Compound, Symmetry, Case, Theory, Remark, Atomic volume [A^3/atom], experiment
Cd1 S4 Se2 Zn5, "P3m1, #156", P = 0.5 GPa, DFT-LDA, -, 20.5, -
Al1 Hf2 Ti1, "P4/mmm, #123", -, HSE, -, 19.5, -
AlB2-type HfB2, P6/mmm, +2% uniaxial strain along [1-100], GGA-PBEsol, -, 9.9, unstrained HfB2 (P6/mmm): volume 9.90 Å³/atom (diffraction)
ordered Sn0.5Ge0.5, "F-43m, #216", -, PET-OMat-S (machine-learned potential), -, 30.0, -
Ga1 Ni1 Ti2, "P4/mmm, #123", -, r²SCAN, -, 14.3, -
Mg2 Mo1 O8 Sc2 W1, "C2/m, #12", -0.75% [010] uniaxial strain, GGA-PBEsol, not the ground state, 11.3, -
W5Mo4, I4/mmm, at 2.5 GPa, HSE, -, 15.5, -
Mg3 Nb2 O8, "R-3m, #166", -, r²SCAN, -, 12.0, -
HfSi2GeO8, Cmm2, -, optB88-vdW, -, 9.5, -
TiRh4, I4/m, -, GGA-PBEsol, -, 13.8, -
Ga2Te5, I4/m, -1.2% uniaxial strain along [001], AM05, -, 31.0, -
Cd3 S2 Te1, "C2, #5", -, r²SCAN, -, 25.0, -